Simulation summary

Task: estimate the r²SCAN result for CsFeTe₂ in I4̄m2.
Answer: calculated density 5.11 g cm⁻³ and cohesive energy of the solid 3.07 eV per atom

Task: estimate the r²SCAN with independent particles and HSE06's gap, where absorption reaches 1 per μm result for K2Cr4O13 in C2 (gap: HSE06, wavelength: 589, thickness: 500).
Answer: photon energy at which the absorption coefficient reaches 1 μm⁻¹ 3.64 eV

Q: What does r²SCAN give for PdHg in P6₃/mmc?
A: The volume is 21 Å³/atom.
As measured, PdHg (P4/mmm) has a volume of 16.91 Å³/atom (diffraction).

Task: estimate the r²SCAN+U result for BeTi₂O₃ in P6̄2m.
Answer: volume 10 Å³/atom

Q: What does r²SCAN give for NaLa2Ni2N3 in I4/mmm?
A: The ΔEf is -0.8 eV per atom.

Task: estimate the r²SCAN+rVV10 result for Cs₂GaIO₆ in P3̄m1.
Answer: ΔEf -1.3 eV per atom

Task: estimate the the Hubbard-I limit (on PBEsol, with multiplets scaled to measurement) result for CsSmZnTe₃ in Cmcm.
Answer: Hubbard-I f-ion valence 3 and energy to transfer an electron from the valence band to the f shell (Hubbard-I) 1.4 eV

Task: estimate the r²SCAN result for Sn₂GeSbAs in P3̄m1.
Answer: calculated bandgap 0.0 eV

Task: estimate the r²SCAN+rVV10 result for MnP2O6 in Ibam.
Answer: magnetization M 0.0 μB per atom

Task: estimate the PBE result for KUCu₂P₂ in P3̄m1.
Answer: calculated density 6.29 g cm⁻³, E_hull (compound itself excluded from the hull) 36 meV per atom, cohesive energy of the solid 4.03 eV per atom and Fermi-level density of states 0.50 per eV per atom

Q: What does r²SCAN give for perovskite RbPdF₃?
A: The calculated density is 5.20 g cm⁻³, the E_hull (compound itself excluded from the hull) is -38 meV per atom and the cohesive energy of the solid is 3.64 eV per atom.
In experiments on RbPdF3 (Pm-3m), the density is 5.2 g/cm³ (cubic perovskite, single crystal, X-ray).

Q: What does r²SCAN give for CsRbO in F4̄3m?
A: The calculated density is 4.60 g cm⁻³, the E_hull (compound itself excluded from the hull) is 44 meV per atom and the cohesive energy of the solid is 2.47 eV per atom.